Calculated properties

[mBEEF] AlCuS2 (#166): electron band mass = 0.41 m0; vs observed: AlCuS2 (I-42d): electron mass = 0.12 m_e (single crystal, exciton reflectivity analysis)
[DFT-r2SCAN] NiAg2Mn2O6 (#146), at 4 GPa (remark: doubtful): mh* (harmonic average over directions) = 4.806 m0
[CHGNet 0.3.0 (machine-learned potential)] Mn13Co2 (#12): V/N = 11 Å^3/atom
[DFT-PBEsol] SmSnO (#129): B0 = 49 GPa
[DFT-PBEsol] V6MoFe (#123), ε_biax = +0.8% in the (001) plane: V/N = 13 Å^3/atom
[WC] MnAu6Li (C2/m), on the lattice of MnAu6Zn: density of states within about 0.2 eV of the Fermi energy = 0.353 states/eV per atom, spin polarisation near the Fermi level = -24.83 %, maximum local spin moment = 3.941 μB
[PET-MAD-S 1.6 (machine-learned potential)] MgAgHg2Te4 (#40): B0 = 39 GPa
[SCAN+rVV10] MgCdZnHgSe4 (Pmm2): formation energy = -0.7 eV/atom
[PET-OMat-S (machine-learned potential)] La3AuGa5 (P-62m): formation energy = -0.6 eV/atom
[DFT-PBEsol] Ga2Al6N4Sb3As (#8), uniaxial [010] strain of +1.5%: density of states within about 0.4 eV of the Fermi energy = 0.239 states/eV per atom, E_strain = 1.026 meV per atom, σ (uniaxial, tension positive) = 1.208 GPa
[BEEF-vdW] TiCo (#221), ε_biax = -1% in the (110) plane: V/N = 13 Å^3/atom
[r²SCAN+rVV10] Ge3Bi2Se3Te3 (#160): mass density = 6.791 g/cm^3, ⟨dNN⟩ = 2.837 Å, unit-cell parameter a = 4.117 Å, c-axis length = 62.75 Å, ⟨d⟩ from the Bi site to its 6 NNs = 3.089 Å
[r²SCAN+D3(BJ)-ATM] C6H4F4Br2As2 (P-1): V/N = 16 Å^3/atom
[DFT-r2SCAN] As4Te3 (#166), ε_biax = +0.8% in the (0001) plane: V/N = 27 Å^3/atom
[DFT-HSE06] perovskite RbCaH3, (001) plane strained biaxially by +2.4%, remaining dimensions unchanged: calculated bandgap = 4.5 eV
[DFT-HSE06] Nb4Ta3Mo2 (#164), at 8 GPa: calculated bandgap = 0.0 eV
[HISS] Mn2Pd3Ni3 (#47) (remark: doubtful: it relaxed to a cell whose proportions differ from the given one's by over 8%): calculated bandgap = 0.0 eV
[DFT-r2SCAN] Ni3Au2Ga2 (#166) (remark: without LO-TO splitting): ω_max(Γ) = 257 cm-1
[GLLB-SC] AgCN (#160), ε_biax = -1% in the (11-20) plane: mh* (harmonic average over directions) = 1.794 m0
[HSEsol] C18H14O2Se2 (#2), at 2 GPa: calculated minimum direct band gap = 1.341 eV
[r²SCAN-L] AgFeO2 (P63/mmc), spins up-down-up-down: maximum local spin moment = 0.964 μB, ΔE vs. the FM-start solution = 18.00 meV per Fe atom
[DFT-PBEsol] CoIr2In3 (#164): V/N = 16 Å^3/atom
[optB86b-vdW] Rh3Pt2Ni (#156) (remark: not the ground state; doubtful: it includes the strain energy of another functional's geometry): formation energy = 0.1 eV/atom
[PET-OMat-S (machine-learned potential)] Mg3HgSe2Te2 (Amm2): V/N = 31 Å^3/atom
[SevenNet-0 (machine-learned potential)] LaLiIn5 (#123): VRH shear modulus G = 17.35 GPa, VRH-averaged elastic modulus E = 45.78 GPa, elastic stiffness coefficient c11 = 59.11 GPa, elastic stiffness coefficient c12 = 32.05 GPa, elastic stiffness coefficient c13 = 33.22 GPa, elastic stiffness coefficient c33 = 65.54 GPa
[GW (G0W0@r²SCAN)] SrCaS4 (P4/nbm): calculated bandgap = 3.0 eV
[PET-MAD-S 1.6 (machine-learned potential)] Ga3B3As4Sb2 (#156), ε_biax = -1.2% in the (0001) plane: E_strain = 2.936 meV per atom, mean in-plane stress σ∥ (positive = tensile) = -2.030 GPa
[DFT-r2SCAN] CsPdO6Br (#149): B0 = 59 GPa
[PET-MAD-S 1.6 (machine-learned potential)] SrAgSb (#187): V/N = 29 Å^3/atom; vs observed: SrAgSb (P63/mmc): volume = 27.93 Å³/atom (diffraction)
[DFT-r2SCAN] V2IrRh (#65), +5.4% shear, axes [100] and [001]: density of states within about 0.2 eV of the Fermi energy = 0.570 states/eV per atom, E_strain = 9.523 meV per atom, shear component of the stress tensor = 4.162 GPa
[PBEsol+DMFT] FeNiMn2O6 (#146), constrained to the FeNiTi2O6 lattice: maximum PM-phase persistent d-shell moment = 3.792 μB, largest instantaneous d-shell magnetic moment = 3.822 μB
[DFT-HSE06] Fe3CoSi4 (R3), +3.6% biaxial strain in the (0001) plane, other dimensions held: density of states within about 0.2 eV of the Fermi energy = 0.213 states/eV per atom, spin polarisation near the Fermi level = 22.86 %, maximum local spin moment = 1.966 μB